PBEsol gives GeSi5N8 (Pm) (+1% uniaxial deformation along [010]) a mean electron effective mass of 0.48 m_e.

LAK gives Sr3HfTi2O9 (P4/mmm) a mean electron effective mass of 0.71 m_e.

LDA predicts that PbGeO2 (Cm) (P = 1 GPa) has a mean electron effective mass of 0.49 m_e.

LDA gives InGaAlP3 (C2221) (remark: doubtful) a mean electron effective mass of 0.45 m_e.

PBE+D3(BJ) gives GaAl2As3 (I-4m2) a mean electron effective mass of 0.09 m_e.

PBE predicts that α-gallium sesquioxide has a mean electron effective mass of 0.23 m_e. In the lab, Ga2O3 (alpha (corundum, rhombohedral), R-3c) shows an electron mass of 0.316 m_e (film, along c, infrared ellipsometry).

PBEsol+U gives NaY2FeO6 (R-3) (+3% uniaxial deformation along [0001]) (remark: doubtful) a mean electron effective mass of 2.19 m_e.

PBE gives AlB4P5 (Cm) (remark: doubtful) a mean electron effective mass of 0.31 m_e.

LDA gives InGaPAs (I212121) (-1.5% uniaxial deformation along [010]) (remark: doubtful: the gap is so narrow that the bands may be inverted) a mean electron effective mass of 0.03 m_e.

PBE predicts that dibarium stannate (Pnma) has a mean electron effective mass of 0.40 m_e.

LDA predicts that Pb2ZrTiO6 (Pmm2) (remark: doubtful: the cell's symmetry or starting geometry may have kept it from a lower structure) has a mean electron effective mass of 0.87 m_e.

PBE predicts that SnGeSi2O8 (Pmmm) has a mean electron effective mass of 0.33 m_e.

LDA predicts that an ultrathin sheet of cadmium diiodide (ε_biax = +1% in plane) has a mean electron effective mass of 0.43 m_e.

AM05 predicts that Hf3Si3N8 (R3) has a mean electron effective mass of 0.98 m_e.

PBEsol gives PNbS4 (Cm) (remark: doubtful) a mean electron effective mass of 0.33 m_e.

PBEsol predicts that cubic potassium cadmium trifluoride has a mean electron effective mass of 0.45 m_e.

rVV10 gives SnF2Br2 (Cmmm) a mean electron effective mass of 0.33 m_e.

LDA gives Cd3Sc2SiO8 (Cm) a mean electron effective mass of 0.30 m_e.

LDA gives MgGe2ZrO5 (P3m1) (+1.5% (0001) biaxial strain) (remark: doubtful) a mean electron effective mass of 0.71 m_e.

r2SCAN gives hafnium(IV) sulfide (Pca21) a mean electron effective mass of 0.83 m_e.

LDA predicts that Sc4GaN5 (R-3m) (remark: doubtful: the gap is so narrow that the bands may be inverted) has a mean electron effective mass of 0.30 m_e.

PBE gives K2NaCl3 (I4/mmm) (-2% (001) biaxial strain) a mean electron effective mass of 0.45 m_e.

PBEsol predicts that Hf2ZrTiO8 (P2) (-0.8% uniaxial deformation along [001]) has a mean electron effective mass of 0.82 m_e.

PBE predicts that FeGa3 (P42/mnm) (remark: doubtful) has a mean electron effective mass of 0.88 m_e.

PBEsol gives c-boron nitride a mean electron effective mass of 0.38 m_e.

GFN1-xTB (tight binding) predicts that Mo4S7Se (P3m1) (-0.5% (0001) biaxial strain) (remark: doubtful: it relaxed to a cell whose proportions differ from the given one's by over 8%) has a mean electron effective mass of 0.82 m_e.

PBE predicts that Li2TaNbO6 (C2) has a mean electron effective mass of 1.71 m_e.

r2SCAN predicts that CaPbTi2O6 (P4mm) (remark: doubtful) has a mean electron effective mass of 0.95 m_e.

LDA predicts that Al2B2N3P (P-6m2) has a mean electron effective mass of 0.20 m_e.

PBEsol gives hexagonal delafossite copper scandium oxide a mean electron effective mass of 0.99 m_e.

r2SCAN gives Na2AgBi3S6 (C2/m) (under biaxial strain of +1% in the (001) plane, other dimensions fixed) a mean electron effective mass of 0.26 m_e.

PBEsol gives aluminum orthotantalate (C2/m) (-3% (001) biaxial strain) a mean electron effective mass of 1.07 m_e.